Calculated properties

When N1 P3 Sr4 (Cm) is calculated with hybrid DFT (HSE06), the formation energy from the elements is -0.8 eV atom⁻¹.

We ran BEEF-vdW on Ba1 O2 Sn1 (Pmmn) and found that its formation energy from the elements is -2.1 eV atom⁻¹.

When Y3CoNi2 (P4/mmm) is calculated with DFT-PBEsol, the cell volume per atom is 18 Å3/atom.

We ran PBEsol0 on ScGaN2 (P-3m1) (on the lattice of ScAlN2) and found that its calculated energy gap is 2.1 eV.

We ran DFT-PBEsol on CoPt3O6 (Cmmm) (at 2 GPa) (remark: not the ground state; without LO-TO splitting) and found that its ω$_{max}$(Γ) is 735 cm-1.

We ran RPA@r²SCAN on wurtzite GaAs (P63mc) and found that its formation energy from the elements is -0.4 eV atom⁻¹. When GaAs (F-43m) is measured, the formation enthalpy is -17 kcal/mol, or -0.369 eV/atom (298 K).

When In3Al2P2Sb3 (R3m) (+3% uniaxial strain along [1-100]) is calculated with hybrid DFT (HSE06), the calculated energy gap is 0.0 eV.

We ran hybrid DFT (HSE06) on Ge5 Si1 (I$\bar{4}$m2) (biaxially strained by +0.8% in the (001) plane) and found that its cell volume per atom is 23 Å3/atom.

We ran hybrid DFT (HSE06) on Ba4 Ge1 O8 Si1 (Pmn2$_{1}$) and found that its formation energy from the elements is -2.8 eV atom⁻¹.

When Ba1 Mg1 Te2 (R3m) is calculated with DFT (r2SCAN), the formation energy from the elements is -1.5 eV atom⁻¹.

When CaMg2N2O8 (P-3) is calculated with MACE-MPA-0 (machine-learned potential), the incompressibility is 71 GPa.

When Al1 N2 Nb1 (I4$_{1}$/amd) is calculated with hybrid DFT (HSE06), the average DOS within approximately ±0.2 eV of the Fermi level is 0.169 states/eV per atom.

We ran PET-OMAD-S (machine-learned potential) on Ga1 Ir2 Sn1 Sr2 (P4mm) and found that its G$_{VRH}$ is 36.20 GPa, its polycrystalline Young's modulus (Hill) is 86.79 GPa, its elastic stiffness constant C$_{11}$ is 126.2 GPa, its elastic stiffness constant C$_{12}$ is 29.85 GPa, its elastic stiffness constant C$_{13}$ is 23.62 GPa and its elastic stiffness constant C$_{33}$ is 57.39 GPa.

When ordered Mg$_{0.5}$Hg$_{0.5}$Se (P$\bar{4}$m2) is calculated with TM, the cell volume per atom is 27 Å3/atom.

We ran MS-PBEl on Au2 Mo3 Ta1 (Amm2) and found that its cell volume per atom is 16 Å3/atom.

We ran r²SCAN+D3(BJ)-ATM on ordered In$_{0.5}$Ga$_{0.5}$P (Cmmm) and found that its static dielectric constant κ is 11.

We ran BEEF-vdW on Au1 V1 (P4/nmm) (at p = 16 GPa) and found that its cell volume per atom is 15 Å3/atom.

When Au1 Nb6 Pt1 (Pm$\bar{3}$) is calculated with DFT (r2SCAN), the formation energy from the elements is -0.3 eV atom⁻¹.

When InGa2AlP4 (C2/m) (on the lattice of InGa2AlAs4) is calculated with hybrid DFT (HSE06), the calculated energy gap is 0.0 eV.

We ran DFT (LDA) on Bi2 Ca1 Mg2 (P$\bar{3}$m1) (at p = 0.5 GPa) and found that its calculated energy gap is 0.5 eV.

We ran PET-OMat-S (machine-learned potential) on Ga3 Mn1 Ru4 (R$\bar{3}$m) (remark: not the ground state) and found that its cell volume per atom is 14 Å3/atom.

When As3 Ga1 In3 Sb1 (Pm) is calculated with DFT-PBEsol (remark: without LO-TO splitting), the ω$_{max}$(Γ) is 224 cm-1.

We ran hybrid DFT (HSE06) on Cd3Hg2ZnS6 (P3m1) and found that its cell volume per atom is 25 Å3/atom.

We ran hybrid DFT (HSE06) on spinel Ni$_{2}$GeO$_{4}$ (biaxially strained by +2% in the (001) plane) and found that its calculated energy gap is 3.6 eV.

When B1 Ba1 K1 O3 (C2/m) is calculated with DFT (r2SCAN), the cell volume per atom is 15 Å3/atom.

We ran hybrid DFT (HSE06) on Ca2 Co3 Pt1 (R$\bar{3}$m) and found that its calculated energy gap is 0.0 eV.

We ran BEEF-vdW on D1a WNi$_{4}$ and found that its cell volume per atom is 12 Å3/atom. In experiments on it, the volume is 11.67 Å³/atom (diffraction).

We ran r²SCAN+SOC on Cu3 Mg2 Sc2 Zn1 (P$\bar{4}$m2) and found that its average DOS within approximately ±0.2 eV of the Fermi level is 0.584 states/eV per atom.

When Ga1 Ni4 Y1 (Cmmm) is calculated with DFT (r2SCAN), the average DOS within approximately ±0.2 eV of the Fermi level is 0.552 states/eV per atom.

We ran BLYP on Ag2 Pb1 Se2 (P$\bar{3}$m1) and found that its lowest zone-center optical phonon frequency (negative if imaginary) is -36.61 cm-1.

We ran DFT (r2SCAN) on Gd1 I6 In2 Rb1 (R3) and found that its magnetic moment per atom is 0.7 μB/atom.

When Al1 As2 In5 Sb4 (P3m1) is calculated with vdW-DF-cx, the calculated energy gap is 0.0 eV.